Simulation summary

At the GGA-PBE level, BeMnTi (space group Cmcm) shows an atomic volume of 11.8 Å^3/atom.

According to r2SCAN+rVV10, Ta5Ni2Se12 (space group C2/m) has an atomic volume of 22.3 Å^3/atom.

At the GGA-PBE level, TiKI3 (space group Cmcm) shows an atomic volume of 39.0 Å^3/atom.

At the r²SCAN level, ReGd6C3 (space group C2/m) shows an atomic volume of 22.7 Å^3/atom.

According to r2SCAN+rVV10, double perovskite ScNaCs2F6 has an atomic volume of 16.7 Å^3/atom.

Measurements on Mg3Nd (Fm-3m) find a volume of 25.23 Å³/atom (diffraction). At the GGA-PBE level, Mg3Nd (space group R-3m) shows an atomic volume of 26.5 Å^3/atom.

Experimentally, LiB3O5 (Pna21) has a volume of 8.98 Å³/atom (123 K, diffraction). According to r²SCAN, LiB3O5 (space group C2) has an atomic volume of 7.3 Å^3/atom.

According to r²SCAN, Nb3LaO6 (space group R-3) has an atomic volume of 15.4 Å^3/atom.

Experiment gives TiTe2 (P-3m1) a volume of 26.76 Å³/atom (diffraction). At the r2SCAN+D4 level, 1T-TiTe2 (space group P-3m1) shows an atomic volume of 27.7 Å^3/atom.

According to r2SCAN+rVV10, AsTe2 (space group C2) has an atomic volume of 30.4 Å^3/atom.

According to r2SCAN+rVV10, Mn3Br2Cl5 (space group P-1) has an atomic volume of 23.9 Å^3/atom.

According to r²SCAN, PbTi3O7 (space group P21/m) has an atomic volume of 12.2 Å^3/atom.